Crystal; Symmetry; measured; Functional; Volume [Å³ per atom]
Ba₅C₂F₂; Cm, monoclinic; -; r²SCAN; 34.9
GaSb3O6; P-1; -; r²SCAN+rVV10; 16.6
Cu₂NiWS₅; P2₁/m, monoclinic; -; HSE06+D3; 15.6
NiCr₂ZrO₆; R3̄, rhombohedral; -; r²SCAN+U; 10.6
V₂CuSn; Imm2, orthorhombic; -; r²SCAN; 15.5
FeO; Ama2; FeO (R-3m): volume 10.05 Å³/atom (10 K, diffraction); r²SCAN+U; 11.8
Li₃Nd₃Sb₄; I4̄3d, cubic; -; r²SCAN+rVV10; 24.0
Mn₂SiN₃; Cmc2₁, orthorhombic; -; r²SCAN; 10.7
Fe₃V₂O₈; Cmc2₁, orthorhombic; -; r²SCAN+U; 10.8
MnFeAs; Cmc2₁, orthorhombic; MnFeAs (P4/nmm): volume 14.00 Å³/atom (diffraction); r²SCAN; 14.8
SrCr₃O₄; Pm3̄n, cubic; -; r²SCAN+U; 12.1
ordered CdTe₀.₅Se₀.₅; Pmc2₁, orthorhombic; -; r²SCAN+rVV10; 31.4
ZnGa2TiO6; P21/c; -; r²SCAN; 10.8
TiFe₄ZnSi₂; P4/mmm, tetragonal; -; r²SCAN; 11.3
Mo₂CoNiPt₃; C2/m, monoclinic; -; r²SCAN; 14.0
ScTiSi; I4/mmm, tetragonal; -; r²SCAN; 18.3